* Fe5Cu4 [I4/mmm, No. 139]: DFT (r2SCAN) calculated band gap 0.00 eV
* strontium thiogallate (SrGa2S4) [Cccm, No. 66]: hybrid DFT (HSE06) calculated band gap 3.86 eV; vs lab value: SrGa2S4 (orthorhombic, Fddd): band gap 4.4 eV
* Sr3Fe2MoO9 [C2/m, No. 12]: hybrid DFT (HSE06) calculated band gap 2.28 eV
* Sr2CaSb2 [Ibam]: hybrid DFT (HSE06) calculated band gap 1.73 eV
* beta-mercury sulfide: B3LYP calculated band gap 0.42 eV; vs lab value: HgS (F-43m): optical gap 0.54 eV (film, absorption edge from transmission and reflection)
* Tl3RhF6 [Fm-3m, No. 225]: hybrid DFT (HSE06) calculated band gap 3.69 eV
* La2GeTe4 [C2/m, No. 12]: r2SCAN+rVV10 calculated band gap 0.92 eV
* hexagonal germanium dioxide: hybrid DFT (HSE06) calculated band gap 5.49 eV; vs lab value: band gap 6.6 eV (hexagonal, quartz type)
* La3YTi4O14 [R-3m, No. 166]: DD-r2SCANH with spin-orbit coupling calculated band gap 4.87 eV
* Y4BSe3 [Cmmm]: DFT (r2SCAN) calculated band gap 0.00 eV
* Sr2SF2 [P-3m1, No. 164]: hybrid DFT (HSE06) calculated band gap 4.62 eV
* AgIn2PSe2 [I-4m2]: G0W0 with spin-orbit coupling calculated band gap 0.77 eV
* MgSc2O4 [Fd-3m, No. 227]: hybrid DFT (HSE06) calculated band gap 5.72 eV
* Nd4Rh2Hg5 [P2/m]: DFT (r2SCAN) (remark: 4f levels left out) calculated band gap 0.00 eV
* ordered CaTe0.75S0.25 [P-4m2, No. 115]: DD-RSH-CAM with spin-orbit coupling calculated band gap 4.10 eV
* LiInGe2O6 [C2/c, No. 15]: DFT (r2SCAN) calculated band gap 3.24 eV